First-principles data

## AgInMg2Se4 [#121], under biaxial strain of -1.5% in the (100) plane
DFT-r2SCAN results
remark: without LO-TO splitting
top zone-centre optical mode: 286 cm⁻¹

## AlHgPSe [#160]
BEEF-vdW results
calculated minimum direct energy gap: 0.433 eV

## Ba2Cu2CoO2S2 [I4/mmm]
DFT-HSE06 results
maximum atom-resolved spin moment: 2.430 μB
observed: ordered moment = 4.45 μB (for Co, powder neutron diffraction)

## CaHfN2 [#122]
DFT-PBEsol results
CBM effective mass: 0.49 m_e

## RuY4Zn3 [#123]
DFT-HSE06 results
heat of formation: -0.44 eV atom⁻¹

## A15 Mo3Si [Pm-3n]
BEEF-vdW results
average volume per atom: 14.8 Å3/atom
observed: volume = 14.61 Å³/atom (diffraction)

## GaAl3As4 [Cm]
DFT-PBEsol results
average volume per atom: 22.9 Å3/atom

## CaMgO2 [#59]
DFT-PBEsol results
Debye temperature derived from elastic moduli: 740.3 K

## I3Li6N [#164]
DFT-PBEsol results
CBM effective mass: 0.37 m_e

## CaCo2Si2 [#139]
DFT (LDA) results
near-Fermi-level density of states (DOS, window half-width ≈ 0.2 eV): 0.448 states/eV per atom

## O8SiSn6 [#216], [110], [001] shear strain component = +1.12%
r2SCAN+D3(BJ)-ATM results
ε∞ (isotropic average): 4.931

## Cu4SeO [P-43m]
DFT-HSE06 results
average volume per atom: 17.8 Å3/atom

## AsBe4Na4P3 [#107]
AM05 results
CBM effective mass: 0.42 m_e

## CdTe7Zn6 [#160]
MACE-MPA-0 (machine-learned potential) results
remark: without LO-TO splitting
top zone-centre optical mode: 180 cm⁻¹

## WMoS2Se2 [P-6m2]
BEEF-vdW results
second-order elastic constant C33: 20.00 GPa
second-order elastic constant C44: 4.83 GPa
νH: 0.225

## Cu2SrTe2 [#139], -1.2% uniaxial strain parallel to [100]
rev-vdW-DF2 results
average volume per atom: 24.6 Å3/atom

## InAl3N4 [Amm2], +3% biaxial strain in the (001) plane, other dimensions held
DFT-HSE06 results
calculated minimum direct energy gap: 2.907 eV

## AlAsHNa [#186], at p = 6 GPa
DFT-r2SCAN results
cell parameter a: 3.890 Å
c: 9.969 Å
theoretical density: 3.200 g/cm3
average nearest-neighbor distance: 1.998 Å
shortest center-to-vertex distance in the Al coordination polyhedron: 1.629 Å
d_max from Al to its first coordination shell: 1.629 Å

## Al2Mg2Se3Te2 [#164]
PET-OMAD-S+D3(BJ) (machine-learned potential) results
second-order elastic constant C44: 15.86 GPa
νH: 0.277

## Ge2S5SeSn4 [#8]
DFT-PBEsol results
theoretical density: 5.247 g/cm3
average nearest-neighbor distance: 2.679 Å
cell parameter a: 20.80 Å
b lattice parameter: 3.985 Å
c: 6.962 Å
conventional unit cell angle β: 109.5 °

## Nb2GeC MAX phase [P63/mmc]
DFT-HSE06 results
minimum optical phonon frequency ω_min at the Γ point (imaginary modes negative): 106.2 cm⁻¹

## I4InRb3 [#65]
DFT-PBEsol results
CBM effective mass: 0.49 m_e

## TeO2 [Pmc21]
HSE06+D3(BJ) results
maximum phonon frequency at Γ (simulation cell): 825.8 cm⁻¹

## SeTeZn2 [#166]
DFT-r2SCAN results
average volume per atom: 21.1 Å3/atom